trigonal NaInTe2 (P-3m1) by GGA-PBEsol → lowest q = 0 optical phonon frequency ν_opt (minus sign if imaginary) 75.23 1/cm, mean κ_lat (T = 300 K) 1.048 W m⁻¹ K⁻¹, phonon thermal conductivity perpendicular to the c-axis at room temperature 1.210 W m⁻¹ K⁻¹, c-axis κ_lat at room temperature 0.724 W m⁻¹ K⁻¹, average κL at room temperature (isotopically pure) 1.051 W m⁻¹ K⁻¹
rhombohedral YAlCO (R-3m) by GGA-PBEsol → bulk modulus K 162 GPa
orthorhombic ZrGeO4 (Pmn2_1) by PET-OMat-S (machine-learned potential) → bulk modulus K 197 GPa [experiment: ZrGeO4 (I41/a): bulk modulus = 238 GPa (high-pressure angle-dispersive powder X-ray diffraction)]
tetragonal PdNiGe (P4/nmm), biaxial ε∥ = -0.75%, (110) plane by GGA-PBEsol → DOS near EF (about ±0.2 eV) 0.164 states/eV per atom, energy relative to the unstrained structure 1.604 meV per atom, mean in-plane stress (negative in compression) -2.631 GPa
rhombohedral CdSiF6 (R-3), in the HgSiF6 lattice by HSE03 → theoretical Eg^dir 7.262 eV
MgSc2Se4 (I-42m), on the lattice of MgAl2Se4 by GAM → lowest q = 0 optical phonon frequency ν_opt (minus sign if imaginary) 61.89 1/cm, mean high-frequency relative permittivity 5.785, isotropically averaged refractive index n(λ → ∞) 2.405, refractive index difference ne − no -0.065
cubic FeV (Pm-3m), biaxial ε∥ = -1%, (001) plane by LDA (remark: without LO-TO splitting) → highest optical phonon frequency at Γ 198 1/cm
tetragonal Y4N3 (I4/mmm) by LDA → average volume per atom 16.1 Å³/atom
hexagonal NaAlSbH (P6_3mc) by GGA-PBEsol → bulk modulus K 29 GPa
orthorhombic Zr2TiSi6 (C222) by PET-OMat-S (machine-learned potential) → G_VRH 78.25 GPa, Hill-averaged Young's modulus 193.8 GPa, Poisson's ratio from the Hill-averaged bulk and shear moduli 0.238, longitudinal sound velocity vl (polycrystalline) 7.030 km/s, isotropic aggregate VS 4.120 km/s, elastic-constant Debye temperature TD 540.1 K
orthorhombic BaSrSb2O4Cl2 (Amm2) by GAM → ΔHf -1.98 eV/atom
orthorhombic HfTi2Re (Immm) by r²SCAN (remark: without LO-TO splitting) → highest optical phonon frequency at Γ 267 1/cm
trigonal KAlMo2O8 (P-3m1) by r²SCAN → average volume per atom 15.6 Å³/atom
tetragonal VW2Mo5 (I4/mmm) by r²SCAN → theoretical band gap 0.00 eV
InNbO4 (P2/c) by mBJ → theoretical Eg^dir 4.412 eV
monoclinic Mg2Hg4TeSSe4 (C2/m) by r²SCAN → DOS near EF (about ±0.4 eV) 0.295 states/eV per atom
SrGeO3 (Pm-3m) by r²SCAN → average volume per atom 11.0 Å³/atom [experiment: SrGeO3 (C2/c): volume = 15.91 Å³/atom (293 K, diffraction)]
monoclinic Ca2AlIn3O8 (Pm) by r²SCAN → mean high-frequency relative permittivity 3.658, isotropically averaged refractive index n(λ → ∞) 1.913
tetragonal Ba2OTe (P4/nmm), +3% shear deformation between [001] and [100] by r²SCAN → energy relative to the unstrained structure 1.027 meV per atom, tangential stress 0.339 GPa
tetragonal MnAl2 (P4/mmm) by HSE (remark: doubtful; without LO-TO splitting) → highest optical phonon frequency at Γ 363 1/cm
tetragonal CaLa2SnC (P4/mmm) by GGA-PBEsol → average volume per atom 26.3 Å³/atom
trigonal AlGeSb (P-3m1) by HSE → DOS near EF (about ±0.2 eV) 0.057 states/eV per atom, G_VRH 34.76 GPa, Hill-averaged Young's modulus 86.45 GPa, elastic tensor component C11 104.2 GPa, elastic tensor component C12 30.82 GPa, elastic tensor component C13 28.54 GPa
orthorhombic La2PtGe3 (Imm2), in the La2PtSi3 lattice by TM → DOS near EF (about ±0.2 eV) 0.457 states/eV per atom
tetragonal HfTi2Ag3 (P4/mmm) by PET-OMat-S (machine-learned potential) → elastic tensor component C44 65.73 GPa, Poisson's ratio from the Hill-averaged bulk and shear moduli 0.346, longitudinal sound velocity vl (polycrystalline) 4.062 km/s, isotropic aggregate VS 1.970 km/s, elastic-constant Debye temperature TD 251.2 K
Sr3Ca3GeO8 (C2/m) by AM05 (remark: doubtful: it includes the strain energy of another functional's geometry) → ΔHf -2.57 eV/atom
hexagonal Au3Pd2In (P-6m2) by PET-OMat-S (machine-learned potential) → ΔHf -0.14 eV/atom
Co3PtN (Pm-3m), +2% biaxial strain in the (001) plane, other dimensions held by LDA → DOS near EF (about ±0.2 eV) 1.092 states/eV per atom, degree of spin polarisation around EF -73.51 %, highest spin moment of any atom 1.526 μ_B
monoclinic CoPt3 (C2/m) by mBEEF (remark: doubtful: it includes the strain energy of another functional's geometry) → ΔHf -0.12 eV/atom
trigonal PtSn2S3Se3 (P3m1) by PET-OMat-S (machine-learned potential) (remark: doubtful: it includes the strain energy of another functional's geometry) → ΔHf -0.34 eV/atom
trigonal Sc2Cu2GeSn (P3m1) by GGA-PBEsol → elastic tensor component C33 162.4 GPa, elastic tensor component C44 75.86 GPa, basal-plane Drude plasma energy ħω_p 2.404 eV, orientationally averaged ρλ figure of merit 49.85 10⁻¹⁶ Ω m², ρλ figure of merit for basal-plane transport 40.64 10⁻¹⁶ Ω m², Poisson's ratio from the Hill-averaged bulk and shear moduli 0.235
trigonal NaRhSe2 (P-3m1) by PBEsol+DMFT → maximum long-time d-shell magnetic moment in the paramagnetic phase 0.018 μ_B, highest instantaneous on-site magnetic moment of the d electrons 1.165 μ_B
trigonal Ba3Al2MoO9 (P-3m1), under 2 GPa by r²SCAN → average volume per atom 12.2 Å³/atom